Computed values

ordered Ga0.25Al0.75P (space group Cc)
functional: r2SCAN
lattice constant a: 13.39 Å
lattice constant b: 7.732 Å
lattice constant c: 6.697 Å
β of the conventional cell: 109.5 °

Zn2SSe (space group P3m1)
functional: r2SCAN
lattice constant a: 3.905 Å
lattice constant c: 25.58 Å

PbTiO2S (space group P4mm)
functional: PBE
lattice constant a: 3.836 Å
lattice constant c: 5.830 Å

RbAu4In2 (space group I4/mcm)
functional: r2SCAN
lattice constant a: 8.992 Å
lattice constant c: 8.262 Å
expt.: a = 8.835, c = 8.274 Å (293 K, diffraction)